CoBiS4 (C2/m); rVV10; atomic volume: 20.7 Å³ per atom
Rh2Fe3 (I4/mmm); DFT-r2SCAN; atomic volume: 13.1 Å³ per atom
NiAl3 (P-1); BEEF-vdW; atomic volume: 14.3 Å³ per atom
Cu3PS4 (I-42m); DFT-PBEsol; atomic volume: 16.8 Å³ per atom; vs measured: Cu3PS4 (Pmn21): volume 17.52 Å³/atom (diffraction)
Pb3HgS3Te (Pmm2); DFT-PBEsol; atomic volume: 27.1 Å³ per atom
RhPt (R-3m); PET-OMAD-S (machine-learned potential); atomic volume: 14.2 Å³ per atom
LaRu2Ga2B (P4/mmm); SevenNet-l3i5 (machine-learned potential); atomic volume: 16.7 Å³ per atom
NaAlP2SeS5 (P1); rVV10; atomic volume: 22.0 Å³ per atom
InCu (Pmma); HSE12; atomic volume: 17.5 Å³ per atom
rutile FeO2; DFT (LDA) (remark: not the ground state; doubtful); atomic volume: 8.3 Å³ per atom; vs measured: FeO2 (P1): volume 14.21 Å³/atom (diffraction)
chalcopyrite AgAlSe2; DFT-r2SCAN; atomic volume: 24.6 Å³ per atom; vs measured: volume 23.83 Å³/atom (diffraction)
Y3Al (Pm-3m); DFT-PBEsol; atomic volume: 26.1 Å³ per atom